Simulation summary

r2SCAN gives Pd2InSn (Pmmm) a density of 10.04 g/cm³, a mean distance to the nearest neighbour of 2.800 Å, a lattice constant a of 4.004 Å, a lattice constant b of 8.528 Å, a lattice constant c of 8.649 Å and a mean distance from the In site to its 12 nearest neighbours of 3.006 Å.
r2SCAN predicts that La2VNiO6 (R-3) (remark: not the ground state) has a volume of 12 Å³ per atom.
PET-MAD-S 1.6 (machine-learned potential) predicts that RbMgAuTe2 (Cmme) has a volume of 34 Å³ per atom.
LDA gives HfZr7C4As (R3m) a formation energy of -0.8 eV per atom.
PBEsol predicts that Fr2TeCl6 (Fm-3m) (+1.6% biaxial strain in the (110) plane) has a volume of 33 Å³ per atom.
HSE06 gives Zn7HgSe7Te (P3m1) a calculated band gap of 1.1 eV.
r2SCAN+D3(BJ) gives C5H8F4N2O (C2/c) (-0.75% biaxial strain in the (001) plane) a volume of 9 Å³ per atom. Experiment gives unstrained C5H8F4N2O (C2/c) a volume of 9.04 Å³/atom (93 K, diffraction).
HSE06 predicts that Ir8Co (I4/mmm) has a calculated band gap of 0.0 eV.
r2SCAN predicts that La2ZrSn2 (Immm) has an elastic Debye temperature of 249.7 K.
PBEsol gives VRuCoCd (P4mm) a volume of 14 Å³ per atom.
LDA gives HfPd2NiGe2 (P-4m2) a density of states within about 0.2 eV of the Fermi level of 0.694 states/eV per atom.
HSE06 gives Zr3TaC2 (C2/m) (remark: doubtful: it includes the strain energy of another functional's geometry) an energy relative to the P-3m1 order of -14.26 meV/atom.
rVV10 gives NbS2 (R-3m) (+1.5% uniaxial strain along [1-100]) a volume of 21 Å³ per atom.
N12 gives IrCu3 (C2/m) (-1% biaxial strain in the (001) plane) a calculated band gap of 0.0 eV.
SG4 gives ScZrP2 (R-3m) (-1.2% uniaxial strain along [0001]) a density of states within about 0.2 eV of the Fermi level of 0.369 states/eV per atom, a mean Fermi velocity of 6.370 10⁵ m/s, an energy relative to the unstrained cell of 1.070 meV/atom and a uniaxial stress, positive in tension of -1.536 GPa.
HSE06+D3(BJ) predicts that C25H23NS (C2) has a calculated smallest direct gap of 2.682 eV.
r2SCAN gives Cd3Y2O6 (R3m) (on the lattice of Mg3Y2O6) a hole mass (harmonic mean over directions) of 0.962 m_e.
r2SCAN+D3(BJ) predicts that Bi4As2Se3 (P-3m1) (+0.75% uniaxial strain along [1-100]) has a volume of 28 Å³ per atom.
MACE-MPA-0 (machine-learned potential) gives KGdSSe (R3m) a shear modulus (Hill average) of 22.90 GPa, a Young's modulus (Hill average) of 56.42 GPa, an elastic constant C11 of 76.92 GPa, an elastic constant C12 of 18.75 GPa, an elastic constant C13 of 17.78 GPa and an elastic constant C33 of 56.35 GPa.
r2SCAN predicts that B2AsN (P-4m2) has an elastic constant C13 of 108.3 GPa, an elastic constant C33 of 441.1 GPa, an elastic constant C44 of 157.4 GPa, a Poisson's ratio (Hill average) of 0.188, a Vickers hardness (empirical estimate) of 25.68 GPa and a longitudinal speed of sound in a polycrystal of 9.551 km/s.
r2SCAN gives Sc5IrIn4 (P4/mmm) (+1% biaxial strain in the (001) plane) a lattice constant a of 3.244 Å, a lattice constant c of 20.34 Å, a density of 6.797 g/cm³, a mean distance to the nearest neighbour of 3.021 Å, a shortest distance from In to its first shell of neighbours of 3.112 Å and a longest distance from In to its first shell of neighbours of 3.244 Å.
LDA gives MnRu2In3 (P4/mmm) a lowest optical phonon at the zone centre (negative if imaginary) of 88.12 cm⁻¹.
MS1 gives K2NaLaF6 (P4/mbm) an energy relative to the I4/m order of 34.86 meV/atom.
PBEsol gives BeCd3TeS3 (Amm2) a longitudinal speed of sound in a polycrystal of 4.232 km/s, a transverse speed of sound in a polycrystal of 2.064 km/s and an elastic Debye temperature of 239.5 K.
r2SCAN+D3(BJ) gives Mo4ReS6Te4 (R3m) (at 1 GPa) a calculated band gap of 0.0 eV.
PBEsol predicts that SbNbO4 (C2/c) has a volume of 13 Å³ per atom. In experiments on SbNbO4 (Pna21), the volume is 13.47 Å³/atom (diffraction).
r2SCAN predicts that K2TaBr6 (Fm-3m) (+1.5% biaxial strain in the (001) plane, other dimensions held) has a mean distance to the nearest neighbour of 2.824 Å, a shortest distance from Ta to its first shell of neighbours of 2.560 Å and a longest distance from Ta to its first shell of neighbours of 2.567 Å.
HSE06 predicts that Ba2SnTe3 (C2/c) has a volume of 41 Å³ per atom.
PBEsol predicts that Ru4CoNi3 (Imm2) (at 10 GPa) has a magnetic moment of 0.1 μB per atom.
PBEsol gives Sc5PdAl4 (P4/mmm) a formation energy of -0.6 eV per atom.
HSE06+D3 predicts that SO2Cl2 (Fdd2) has a volume of 22 Å³ per atom.
LDA predicts that U4ReOsAl6 (P-3m1) has a density of states within about 0.4 eV of the Fermi level of 1.707 states/eV per atom, a spin polarisation near the Fermi level of 28.34 % and a largest spin moment on one atom of 1.517 μB.